## D022 VNi3, pressure: 6 GPa
MEAM (force field) results
atomic volume: 11.7 A^3/atom
lab value: VNi3 (I4/mmm) at ambient pressure: volume 11.31 Å³/atom (diffraction)

## HfSnS2Se2 (P2/m), -0.5% biaxial strain in the (100) plane
PBE+D3(BJ) results
length of lattice vector a: 5.955 angstrom
unit cell dimension b: 3.676 angstrom
unit-cell parameter c: 6.523 angstrom
ρ: 6.048 g/cc
average nearest-neighbour interatomic distance: 2.608 angstrom
distance from hafnium to the closest atom in its first coordination shell: 2.543 angstrom

## SnSSe (C2/m), +1% uniaxial strain along [010]
r²SCAN+rVV10 results
remark: doubtful: it includes the strain energy of another functional's geometry
E_strain: 1.388 meV atom⁻¹

## CdTaVO6 (Cm)
DFT (PBEsol) results
length of lattice vector a: 9.641 angstrom
unit cell dimension b: 3.689 angstrom
unit-cell parameter c: 6.993 angstrom
ρ: 6.479 g/cc
average nearest-neighbour interatomic distance: 1.851 angstrom

## cubic lanthanum aluminate, ε_biax = +4.5% in the (111) plane, all other strains zero
PET-MAD-S 1.6 (machine-learned potential) results
E_strain: 59.93 meV atom⁻¹
average in-plane stress (tensile positive): 17.90 GPa

## Ca2TiSnO6 (Pmm2), pressure: 4 GPa
DFT (PBEsol) results
remark: doubtful
hole effective mass (harmonic mean over directions): 1.545 m0

## HZO (HfZrO4) (P-4m2), strained +3.6% in shear between [001] and [110]
DFT (PBEsol) results
average nearest-neighbour interatomic distance: 2.063 angstrom
distance from hafnium to the closest atom in its first coordination shell: 2.056 angstrom
longest Hf bond length in the first coordination shell: 2.066 angstrom

## Co3NiSi8 (R-3m), at 5 GPa
DFT (PBE) results
atomic volume: 12.5 A^3/atom